First-principles data

crystal & space group & system & theory & remark & top optical phonon [cm⁻¹] & measured \\
\hline
NbMo5N6 & C2/m & - & PET-OMat-S (machine-learned potential) & without LO-TO splitting & 588 & - \\
CaIr₂As₂ & I4/mmm, No. 139 & - & PBEsol & without LO-TO splitting & 270 & - \\
W₂MoS₉ & Cmmm, No. 65 & - & PET-OMAD-S (machine-learned potential) & without LO-TO splitting & 453 & - \\
In₂GaAlO₆ & P6̄m2, No. 187 & - & MACE-MPA-0+D3(BJ) (machine-learned potential) & without LO-TO splitting & 704 & - \\
HgZn₄Te₅ & I4̄, No. 82 & - & Stillinger-Weber (force field) & without LO-TO splitting & 274 & - \\
RbOs₂C₆ & Fd3̄m, No. 227 & - & MACE-MPA-0 (machine-learned potential) & without LO-TO splitting & 967 & - \\
galena (PbS) & Fm-3m & +2.4% uniaxial strain along [001], other dimensions held & PET-OMat-S (machine-learned potential) & without LO-TO splitting & 35 & unstrained PbS (Fm-3m): highest zone-centre phonon = 65.04 cm⁻¹ (300 K, zone-centre TO phonon) \\
chalcopyrite silver aluminium selenide & - & - & PBE+D4 & without LO-TO splitting & 360 & - \\
RuNiSi₂ & P2₁, No. 4 & +1.6% biaxial strain in the (100) plane & r²SCAN & without LO-TO splitting & 433 & - \\
Hf₃MoN₄ & Cmmm, No. 65 & - & PET-MAD-S 1.6 (machine-learned potential) & without LO-TO splitting & 551 & - \\
Eu₃PBi & P6̄m2, No. 187 & - & PET-OMat-S (machine-learned potential) & without LO-TO splitting & 230 & - \\
TaNbN2 & P-6m2 & +1% biaxial strain in the (11-20) plane & PET-MAD-S 1.6 (machine-learned potential) & without LO-TO splitting & 639 & - \\